Calculated properties

r2SCAN+U gives Pb$_2$CrF$_7$ (No. 14) a volume of 14.3 Å³ per atom. Experimentally, it has a volume of 14.65 Å³/atom (293 K, diffraction).
r2SCAN+rVV10 gives Pb$_4$Ti$_2$Sb$_2$O$_{13}$ (No. 1) a volume of 13.4 Å³ per atom.
r2SCAN+rVV10 predicts that NaCaP (No. 216) has a volume of 25.5 Å³ per atom.
HSE06 gives monoclinic LiMnO$_2$ (No. 12) a volume of 9.2 Å³ per atom. As measured, LiMnO2 (Pmmn) has a volume of 9.23 Å³/atom (diffraction).
r2SCAN gives Fe$_7$Al$_{12}$ (No. 2) a volume of 13.6 Å³ per atom.
r2SCAN+U gives Ni2P2O7 (C2/m) a volume of 10.5 Å³ per atom. In the lab, Ni2P2O7 (P21/c) shows a volume of 10.42 Å³/atom (diffraction).
r2SCAN gives CaGe(BO$_3$)$_2$ (No. 148) a volume of 10.0 Å³ per atom.
r2SCAN+rVV10 predicts that SiAsS (No. 12) has a volume of 22.6 Å³ per atom.
r2SCAN predicts that Ca$_2$Ru$_3$B$_5$ (No. 5) has a volume of 13.8 Å³ per atom.
r2SCAN+rVV10 gives LaCCl (No. 12) a volume of 23.1 Å³ per atom.
r2SCAN gives alpha-BaCu$_4$S$_3$ a volume of 18.3 Å³ per atom. In experiments on it, the volume is 18.03 Å³/atom (diffraction).
LAK predicts that Li$_2$SrP$_2$ (No. 139) has a volume of 18.7 Å³ per atom.
HSE06 predicts that Mn$_2$Fe$_3$Cr(PO$_4$)$_6$ (No. 1) has a volume of 11.8 Å³ per atom.
r2SCAN gives CaLaCrTiO6 (Pc) a volume of 11.5 Å³ per atom.
r2SCAN gives Ti$_9$O$_2$N$_4$ (No. 165) a volume of 11.1 Å³ per atom.
r2SCAN+rVV10 predicts that CaThI$_6$ (No. 163) has a volume of 43.3 Å³ per atom.